DFT results

Within DFT-PBEsol, Be2Zn2TeSe3 (space group Pm) (+2% biaxial strain in the (100) plane) is found to have a calculated lowest direct bandgap of 1.349 eV.
RbAsS2 (space group Cc) was studied in TPSS, where its calculated lowest direct bandgap equals 2.190 eV.
Hf3S3SeTe2 (space group P31m) (applied [11-20]–[0001] shear of +1.12%) was studied in HSE06+D3(BJ), where its calculated lowest direct bandgap equals 1.577 eV, its E_strained − E_unstrained equals 0.154 meV per atom and its τ_shear equals 0.180 GPa.
Within DFT-HSE06, ordered BeZn0.5Hg0.5S2 (space group P-42m) is found to have a calculated lowest direct bandgap of 2.966 eV.
ordered Mg0.5Zn0.5SiSb1.5P0.5 (space group P1) (+1.6% strain along the [001] axis, no transverse cell relaxation) was studied in DFT-HSE06, where its calculated lowest direct bandgap equals 1.339 eV, its E_strained − E_unstrained equals 2.253 meV per atom and its uniaxial tensile stress (negative in compression) equals 1.699 GPa.
ordered ZnS0.8Te0.2 (space group P3m1) (-3% strain along the [1-100] axis, no transverse cell relaxation) was studied in HSE12s, where its calculated lowest direct bandgap equals 0.973 eV, its E_strained − E_unstrained equals 7.091 meV per atom and its uniaxial tensile stress (negative in compression) equals -3.550 GPa.
cubic perovskite KZnF3 (+3% isotropic strain within the (001) plane) was studied in DFT-HSE06, where its calculated lowest direct bandgap equals 7.664 eV.
TaVPd2Al2 (space group P-4m2) was studied in AM05 (remark: doubtful: the gap is so narrow that the bands may be crossed or inverted), where its calculated lowest direct bandgap equals 0.105 eV.
Within DFT-HSE06, Cd4Hg3S6Se (space group R3m) (at 1 GPa) is found to have a calculated lowest direct bandgap of 0.679 eV.
Ra2AsI (space group R-3m) was studied in DFT-HSE06, where its calculated lowest direct bandgap equals 1.960 eV.
InAl3P4 (space group Amm2) (at 3 GPa) was studied in DSH, where its calculated lowest direct bandgap equals 2.221 eV.
Within M06-2X, wurtzite ZnS (+2% isotropic strain within the (10-10) plane) is found to have a calculated lowest direct bandgap of 5.879 eV. Experiment gives unstrained ZnS (2H, P63mc) a band gap of 3.91 eV (2 K, gap at Gamma).
Within AK13, HfSn3S6Se2 (space group C2/m) is found to have a calculated lowest direct bandgap of 1.326 eV.
MgAg2SiTe4 (space group I-42m) was studied in DFT-PBEsol, where its calculated lowest direct bandgap equals 0.561 eV.
ordered Cd0.6Hg0.4S0.2Se0.8 (space group R3m) was studied in DFT-HSE06, where its calculated lowest direct bandgap equals 0.564 eV and its direction-averaged hole mass m_h (harmonic mean) equals 0.167 m0.
Within WC, K2HfH6 (space group P-62m) is found to have a calculated lowest direct bandgap of 3.986 eV.
SnGeSi (space group P3m1) (-2% biaxial strain in the (0001) plane) was studied in DFT-HSE06, where its calculated lowest direct bandgap equals 0.299 eV, its E_strained − E_unstrained equals 10.23 meV per atom and its ⟨σ_∥⟩ (tension positive) equals -3.315 GPa.
MgCdZnS3 (space group P3m1) (-1.2% biaxial strain in the (0001) plane) was studied in HSEsol, where its calculated lowest direct bandgap equals 2.700 eV.
Within CAM-B3LYP, wurtzite BP (uniaxial strain ∥ [11-20]: -0.8%) is found to have a calculated lowest direct bandgap of 6.591 eV, an E_strained − E_unstrained of 1.137 meV per atom and a uniaxial tensile stress (negative in compression) of -3.579 GPa. Measurements on BP (F-43m) find a smallest direct gap of 4.25 eV (film, photo- and electroreflectance).
NaIn3P2Se2 (space group P-4m2) was studied in DFT-HSE06, where its calculated lowest direct bandgap equals 1.576 eV.
ordered In0.25Ga0.75Te0.75Se0.25 (space group P3m1) (+1.5% equibiaxial strain in (0001), other strain components zero) was studied in r²SCAN+D3(BJ), where its calculated lowest direct bandgap equals 0.718 eV.
Within RS-DDH, beta-InSe (uniaxial strain ∥ [11-20]: +0.5%) is found to have a calculated lowest direct bandgap of 1.236 eV. In the lab, unstrained InSe (P63/mmc) shows a band gap of 1.28 eV.
CdPb5Se6 (space group C2/m) was studied in GLLB-SC, where its calculated lowest direct bandgap equals 1.564 eV.
Within optB88-vdW, Bi2Te2O7 (space group C2/m) (uniaxial strain ∥ [100]: +1%) is found to have a calculated lowest direct bandgap of 2.987 eV.